{"compound": "FeCrO3", "space_group": "R3c", "method": "r2SCAN+U", "K0 [GPa]": 224}
{"compound": "H1 Sc1 Se1", "space_group": "No. 187", "method": "r2SCAN+rVV10", "K0 [GPa]": 101}
{"compound": "VO2(B)", "space_group": "C2/m", "experiment": "VO2 (C2/m): bulk modulus = 129.1 GPa (nanostructure, X-ray diffraction in a diamond anvil cell)", "method": "r2SCAN+U", "K0 [GPa]": 178}
{"compound": "Pt₂NiIn intermetallic", "space_group": "No. 123", "method": "r²SCAN", "K0 [GPa]": 199}
{"compound": "Co₂Pd₃ZnAl₃ intermetallic", "space_group": "No. 107", "method": "r²SCAN", "K0 [GPa]": 163}
{"compound": "ordered Ge₀.₂₅Si₀.₇₅O₂", "space_group": "No. 154", "method": "r²SCAN", "K0 [GPa]": 42}
{"compound": "Cl2 Mo1 O1", "space_group": "No. 12", "method": "r2SCAN+rVV10", "K0 [GPa]": 51}
{"compound": "Nb₂VMn₃ intermetallic", "space_group": "No. 166", "method": "r²SCAN", "K0 [GPa]": 147}
{"compound": "Sc₃Ni₈Zn₃Al₂ intermetallic", "space_group": "No. 221", "method": "r²SCAN", "K0 [GPa]": 147}
{"compound": "LiMn₄Pt₃ intermetallic", "space_group": "No. 47", "method": "r²SCAN", "K0 [GPa]": 135}
{"compound": "Ti₈Ta₁₈Mn intermetallic", "space_group": "No. 229", "method": "r²SCAN", "K0 [GPa]": 160}
{"compound": "Co₂FeOsO₆ (cobalt iron osmium oxide)", "space_group": "No. 146", "method": "r2SCAN+U", "K0 [GPa]": 192}
{"compound": "Ni5O6", "space_group": "C2/m", "method": "r2SCAN+U", "K0 [GPa]": 165}
{"compound": "NiFe₂TaO₆ (nickel iron tantalum oxide)", "space_group": "No. 1", "method": "r2SCAN+U", "K0 [GPa]": 187}
{"compound": "Zn₂MoTc₂N₆ (zinc molybdenum technetium nitride)", "space_group": "No. 1", "method": "r²SCAN", "K0 [GPa]": 223}
{"compound": "Mn₃FeV₂F₁₂ (manganese iron vanadium fluoride)", "space_group": "No. 3", "method": "r2SCAN+U", "K0 [GPa]": 92}
{"compound": "Hf₂TiNbGa₂ intermetallic", "space_group": "No. 115", "method": "r²SCAN", "K0 [GPa]": 134}
{"compound": "MgSc2S4", "space_group": "Cmcm", "method": "r²SCAN", "K0 [GPa]": 78}
{"compound": "ScPdGe (scandium palladium germanide)", "space_group": "No. 189", "method": "r²SCAN", "K0 [GPa]": 132}
{"compound": "Mn2Co3Ir", "space_group": "P-3m1", "method": "r²SCAN", "K0 [GPa]": 203}
{"compound": "MgTi3O4", "space_group": "Pm-3m", "method": "r2SCAN+U", "K0 [GPa]": 167}
{"compound": "Cs3RbPb2SnSi", "space_group": "Cc", "method": "r2SCAN+rVV10", "K0 [GPa]": 13}
{"compound": "Cd₃IrO₆ (cadmium iridium oxide)", "space_group": "No. 206", "method": "r²SCAN", "K0 [GPa]": 141}
{"compound": "Zr4RuSi4", "space_group": "C2/m", "method": "r²SCAN", "K0 [GPa]": 164}